Computed values

the cobalt palladium silicide CoPdSi2 (space group P21, No. 4) was studied in LAK, where its density of states within about 0.2 eV of the Fermi energy equals 0.414 states/eV per atom.
Within PBE, BaCaF2Cl2 (space group R-3m, No. 166) (under 4 GPa) is found to have a ΔV/V of -10.86 %.
the Ru-Ir-Co compound RuIrCo2 (space group C2/m, No. 12) (+0.8% [010] uniaxial strain) was studied in PET-OMat-S (machine-learned potential), where its E(ε) − E(0) equals 0.926 meV/atom and its axial stress under uniaxial loading (tensile positive) equals 2.909 GPa.
the Ni-Au-Cu-Sn compound Ni3AuCu2Sn2 (space group Pm, No. 6) was studied in revPBE, where its atomic volume equals 15.0 Å3/atom.
Co2NiIn (space group I4/mmm) was studied in TPSS, where its density of states within about 0.2 eV of the Fermi energy equals 1.123 states/eV per atom, its Fermi-surface average of v_F equals 2.558 10⁵ m/s, its spin polarisation of the electronic states near the Fermi level equals -70.58 % and its largest atomic spin magnetic moment equals 1.410 μB.
Within WC, Si2GeSn (space group R3m, No. 160) is found to have a density of states within about 0.2 eV of the Fermi energy of 0.070 states/eV per atom.
the tantalum manganese carbide TaMnC (space group I-4m2, No. 119) was studied in PET-OMat-S (machine-learned potential) (remark: not the ground state; without LO-TO splitting), where its highest Γ-point phonon frequency equals 793 cm⁻¹.
Within r2SCAN, CaP2Cr2O8 (space group R-3, No. 148) is found to have a magnetic moment per atom of 0.61 μB per atom.
A 2D sheet of PbTiCl3I3 (biaxial strain ε_∥ = -0.8%) was studied in HSEsol, where its IP equals 7.00 eV.
Al2PAs (space group P-4m2, No. 115) (+2.4% equibiaxial strain in (001)) was studied in PBE (remark: doubtful), where its total (electronic + ionic) dielectric constant equals 11.3.
Within PBEsol, pyrite-type ruthenium disulfide (space group Pa-3, No. 205) is found to have a calculated minimum direct band gap of 0.745 eV. When it is measured, the smallest direct gap is 1.85 eV.
GeSi5 (space group Pm, No. 6) (+2.4% shear, axes [010] and [001]) was studied in MACE-MPA-0 (machine-learned potential), where its E(ε) − E(0) equals 1.540 meV/atom and its shearing stress equals 0.987 GPa.
the vanadium niobium nitride VNb5N6 (space group P-6m2, No. 187) was studied in PET-OMat-S (machine-learned potential), where its atomic volume equals 10.6 Å3/atom.
the Mo-Mn-Sn compound Mo3Mn3Sn2 (space group Pm, No. 6) was studied in MACE-MPA-0 (machine-learned potential), where its modulus of rigidity (Hill average) equals 46.96 GPa and its polycrystalline Young's modulus (Hill) equals 123.8 GPa.
Within PET-OMat-S (machine-learned potential), fcc copper is found to have a modulus of rigidity (Hill average) of 48.88 GPa, a polycrystalline Young's modulus (Hill) of 131.8 GPa, a single-crystal elastic constant C11 of 177.8 GPa, a single-crystal elastic constant C12 of 128.8 GPa and a single-crystal elastic constant C44 of 77.42 GPa. Experiment gives it a shear modulus of 48.3 GPa (293 K, 99.9% purity), a Young's modulus of 124 GPa (wire), a C11 of 168 GPa (fcc, single crystal, 298 K), a C12 of 123.9 GPa (single crystal, 298 K) and a C44 of 75.4 GPa (cubic, single crystal, 298 K).
the Pd-In-Bi compound Pd8In3Bi (space group P-6m2, No. 187) (in the unit cell of Ni8In3Bi) was studied in PBE, where its mean NN distance equals 2.554 Å and its avg. 1NN shell distance (Pd site) equals 2.774 Å.
Mg2SnGeO6 (space group R3, No. 146) was studied in rigid-ion Morse (force field), where its atomic volume equals 10.7 Å3/atom.
fcc nickel (spins antiparallel between neighbouring (111) planes) was studied in PBE, where its largest atomic spin magnetic moment equals 0.269 μB and its energy with respect to the ferromagnetically initialized state equals 52.79 meV per Ni atom. Experimentally, Ni (fcc, Fm-3m) has an ordered moment of 0.6 μB (for Ni, 0 K, neutron diffraction).
FeNbO4 (space group Cmmm) was studied in PBE (remark: not the ground state), where its largest atomic spin magnetic moment equals 4.534 μB.
the Au-Zn-Al compound AuZnAl (space group F-43m, No. 216) was studied in PBE, where its single-crystal elastic constant C44 equals 19.70 GPa, its VRH Poisson's ratio equals 0.424, its isotropic aggregate V_P equals 3.619 km/s, its shear sound speed (polycrystalline) equals 1.317 km/s and its Debye temperature (elastic) equals 167.6 K.
In2ClBr (space group R-3m) was studied in PBEsol, where its formation enthalpy equals -0.71 eV atom⁻¹.
Within PBE, a 2D sheet of Bi3ScSe3Te3 is found to have a mean NN distance of 2.866 Å, a thickness d from the bottommost to the topmost atom of 7.461 Å, a unit-cell edge length a of 4.235 Å, a unit-cell parameter b of 7.354 Å and an average nearest-neighbor distance at the 6-coordinate Sc site of 2.909 Å.
Si5CGe4 (space group R3m, No. 160) (+1% [0001] uniaxial strain) was studied in GFN1-xTB (tight binding), where its atomic volume equals 20.6 Å3/atom.
the hafnium titanium niobium nitride HfTiNb2N4 (space group Pmm2, No. 25) ((001) biaxial strain, ε_∥ = +1.5%, ε_⊥ = 0) was studied in PBEsol, where its mean NN distance equals 2.180 Å, its minimum first-shell distance around Nb equals 2.204 Å and its maximum distance from Nb to its first-shell neighbors equals 2.271 Å.
YLuGa2O6 (space group I-42m) (at 10 GPa) was studied in r2SCAN, where its calculated E_gap equals 4.15 eV.
Within PBE, Hf2S3Se (space group P3m1, No. 156) is found to have an electron effective mass of 0.56 m0.
the gallium aluminum arsenide Ga5AlAs6 (space group Cm, No. 8) ((001) biaxial strain, ε_∥ = +1%, ε_⊥ = 0) was studied in r2SCAN, where its calculated minimum direct band gap equals 0.907 eV.
nickel monoaluminide (space group R-3m, No. 166) (+0.8% equibiaxial strain in (0001)) was studied in PET-OMat-S (machine-learned potential), where its atomic volume equals 12.7 Å3/atom. Measurements on unstrained NiAl (Pm-3m) find a volume of 11.96 Å³/atom (diffraction).
Within r2SCAN, TiRu2NbO8 (space group Cmmm) is found to have a theoretical density of 5.978 g/cm^3, a mean NN distance of 1.974 Å, a unit-cell edge length a of 6.585 Å, a unit-cell parameter b of 6.598 Å, a unit-cell edge length c of 6.022 Å and an average nearest-neighbor distance at the 6-coordinate Ru site of 2.007 Å.
Ge2BiSb3Te8 (space group Cm, No. 8) (-0.8% [100] uniaxial strain) was studied in PBEsol, where its maximum distance from Ge to its first-shell neighbors equals 3.381 Å and its mean transverse normal strain equals 0.200 %.
Within PBE+D3(BJ), ReWS4 (space group Pm) is found to have an atomic volume of 17.2 Å3/atom.
Within PBE, beta-Si3N4 (space group P63/m) (+2.4% uniaxial strain along [0001], other dimensions held) is found to have an axial stress under uniaxial loading (tensile positive) of 11.75 GPa.